[GGA-PBEsol] trigonal Zn4S2SeTe [P3m1, No. 156]: average volume per atom = 22.1 Å^3/atom
[GGA-PBEsol] trigonal SrGe2: average volume per atom = 24.7 Å^3/atom; vs observed: volume = 25.11 Å³/atom (diffraction)
[LDA] corundum-type Ti2O3 [R-3c, No. 167], (10-10) biaxial strain, ε = +0.5%: average volume per atom = 10.0 Å^3/atom; vs observed: unstrained Ti2O3 (R-3c): volume = 10.44 Å³/atom (diffraction)
[MACE-MPA-0 (machine-learned potential)] rhombohedral BiFeO3: average volume per atom = 13.1 Å^3/atom; vs observed: volume = 12.47 Å³/atom (295 K, diffraction)
[optB88-vdW] monoclinic HfPtS4 [P2/m, No. 10], (100) biaxial strain, ε = -3.6%: average volume per atom = 20.0 Å^3/atom
[GGA-PBE] SnSi3O8 [Cmmm], Cmm2 order: average volume per atom = 9.1 Å^3/atom
[r²SCAN] wurtzite GaAs: average volume per atom = 22.7 Å^3/atom; vs observed: GaAs (F-43m): volume = 22.59 Å³/atom (diffraction)
[GGA-PBEsol] trigonal EuMg2Bi2 [P-3m1, No. 164], (0001) biaxial strain, ε = +2.4%: average volume per atom = 30.9 Å^3/atom; vs observed: unstrained EuMg2Bi2 (P-3m1): volume = 30.90 Å³/atom (173 K, diffraction)
[GGA-PBE] TiRuSi2 [P4/mmm]: average volume per atom = 13.7 Å^3/atom
[PET-OMat-S (machine-learned potential)] tetragonal CoPd2Fe [P4/mmm, No. 123]: average volume per atom = 13.5 Å^3/atom
[GGA-PBEsol] tetragonal Pb3Sn2O7 [I4/mmm, No. 139]: average volume per atom = 14.4 Å^3/atom
[MACE-MPA-0 (machine-learned potential)] zinc-blende AlP [F-43m], +0.8% biaxial strain in the (110) plane: average volume per atom = 20.9 Å^3/atom
[GGA-PBEsol] rhombohedral Y2CoAgBi2 [R3m, No. 160], (0001) biaxial strain, ε = -1%: average volume per atom = 23.3 Å^3/atom
[LDA] cubic Co2NiSn [Fm-3m, No. 225]: average volume per atom = 12.2 Å^3/atom
[LDA] δ′-Ti2N: average volume per atom = 12.1 Å^3/atom; vs observed: volume = 12.58 Å³/atom (diffraction)
[BLYP] cubic Au [Fm-3m, No. 225]: average volume per atom = 19.4 Å^3/atom; vs observed: volume = 16.96 Å³/atom (diffraction)
[GGA-PBEsol] orthorhombic BaPbTi2O6 [Pmm2, No. 25], (001) biaxial strain, ε = -1.5%: average volume per atom = 12.7 Å^3/atom
[PET-MAD-S 1.6 (machine-learned potential)] zinc-blende BP [F-43m, No. 216], (001) biaxial strain, ε = +0.8%: average volume per atom = 11.8 Å^3/atom; vs observed: unstrained BP (F-43m): volume = 11.77 Å³/atom (diffraction)
[GFN1-xTB (tight binding)] monoclinic Ga3AlAs4 [Cm, No. 8], uniaxial strain ε = +3% along [001]: average volume per atom = 23.7 Å^3/atom
[LDA] Ge3Si5C4 [P3m1]: average volume per atom = 14.0 Å^3/atom
[GGA-PBEsol] monoclinic Hf2Zr3Ti2N7 [C2/m, No. 12], uniaxial strain ε = -3% along [001]: average volume per atom = 10.9 Å^3/atom
[CHGNet 0.3.0 (machine-learned potential)] rhombohedral InGaO3 [R32, No. 155], (10-10) biaxial strain, ε = -1.5%: average volume per atom = 11.5 Å^3/atom; vs observed: unstrained InGaO3 (P63/mmc): volume = 11.42 Å³/atom (diffraction)
[GGA-PBEsol] tetragonal CoNiAl2 [P4mm, No. 99]: average volume per atom = 12.2 Å^3/atom
[PET-MAD-S 1.6+D3(BJ) (machine-learned potential)] anatase HfO2 [I4_1/amd, No. 141]: average volume per atom = 14.0 Å^3/atom; vs observed: HfO2 (P21/c): volume = 11.53 Å³/atom (diffraction)